NiMnI2 (R3m, no. 160) by r2SCAN+rVV10 => formation energy per atom -0.3 eV per atom
Be2PtS3 (P-4m2, no. 115) by DFT (r2SCAN) => mass density 5.40 g/cm3, energy above the lowest-energy combination of other phases 15 meV atom⁻¹, cohesion energy 4.67 eV per atom
Mg2PtSi (F-43m, no. 216) by DFT (r2SCAN) => mass density 7.25 g/cm3, energy above the lowest-energy combination of other phases 292 meV atom⁻¹, cohesion energy 3.81 eV per atom, DOS at the Fermi level 0.15 per eV per atom
hafnium titanate (I4_1/amd, no. 141) by DFT (r2SCAN) => formation energy per atom -3.5 eV per atom; vs experimental value: HfTiO4 (orthorhombic alpha-PbO2 type, disordered, Pbcn): formation enthalpy = -2034 kJ/mol (powder, 298 K, oxide-melt solution calorimetry with tabulated oxide enthalpies)